First-principles data

palladium (Pd) | rSCAN | volume: 15.0 Å³/atom; vs experimental value: volume = 14.71 Å³/atom (diffraction)
ilmenite-type sodium niobium oxide (space group R$\bar{3}$, #148) | DFT (PBEsol) | calculated smallest direct gap: 4.143 eV; vs experimental value: NaNbO3 (Pbcm): smallest direct gap = 4.45 eV (295 K, spectroscopic ellipsometry)
8H-carborundum, (0001) in-plane biaxial strain of -0.75% | DFT (PBE) | hole mass (harmonic mean over directions): 0.718 m_e | energy relative to the unstrained cell: 2.575 meV/atom | mean in-plane stress, positive in tension: -4.471 GPa; vs experimental value: unstrained SiC (6H, P63mc): hole mass = 1 m_e (single overall value)
ordered Ta$_{1.5}$Nb$_{0.5}$TiC$_{3}$ (space group Pm, #6), (001) in-plane biaxial strain of +0.75% | DFT (PBE) | density of states within about 0.4 eV of the Fermi level: 0.324 states/eV per atom | energy relative to the unstrained cell: 2.245 meV/atom | mean in-plane stress, positive in tension: 4.439 GPa
WC-type niobium mononitride, at 5 GPa | DFT (PBE) | lowest optical phonon at the zone centre (negative if imaginary): 519.0 cm⁻¹
PbHgSe2 (space group P3m1) | GW (G0W0 from PBE) | calculated smallest direct gap: 0.845 eV
cadmium metal (Cd) (space group Im$\bar{3}$m, #229) | DFT (r2SCAN) | volume: 22.1 Å³/atom; vs experimental value: Cd (P63/mmc): volume = 21.59 Å³/atom (diffraction)
BaSrTi2O6 (space group Fm-3m), +1.5% biaxial strain in the (001) plane | GLLB-SC | calculated smallest direct gap: 3.700 eV; vs experimental value: BaSrTi2O6 (alloy, Pm-3m): smallest direct gap = 3.96 eV (film, optical transmittance)